compound & symmetry & case & method & remark & result & expt. \\
\hline
V$_{3}$Ta$_{5}$N$_{6}$ & C2/m, monoclinic & - & r2SCAN+SOC & - & cell volume per atom 10.9 Å³/atom & - \\
MnTeS$_{2}$ & R$\bar{3}$m, rhombohedral & - & r2SCAN & - & magnetization M 1.06 μB per atom & - \\
Zn$_{3}$AuY$_{2}$ & P4mm, tetragonal & - & HSE06 & - & lowest optical phonon frequency at Γ (imaginary shown as negative) 62.69 cm-1 & - \\
brannerite-type zinc metavanadate & - & +3% biaxial strain parallel to (010) & r2SCAN & - & calculated band-gap energy 2.63 eV & unstrained ZnV2O6 (C2/m): band gap = 2.09 eV (powder, diffuse reflectance) \\
GaCu$_{2}$Fe & P4/mmm, tetragonal & - & PET-OMat-S (machine-learned potential) & - & bulk modulus 140 GPa & - \\
Ba4BiI5 & Immm & +1.12% shear strain between [010] and [001] & r2SCAN & - & hole eff. mass (directional harmonic avg.) 0.669 m_0; E(ε) − E(0) 0.066 meV atom⁻¹; τ$_{shear}$ 0.040 GPa & - \\
Ge2SeTe & - & sheet, +3% uniaxial strain along a shortest lattice vector, other dimensions held & HSE12s & - & calculated band-gap energy 1.00 eV & - \\
ScSeS & P$\bar{1}$, triclinic & - & SevenNet-l3i5 (machine-learned potential) & without LO-TO splitting & highest-frequency Γ mode without LO–TO splitting 283 cm-1 & - \\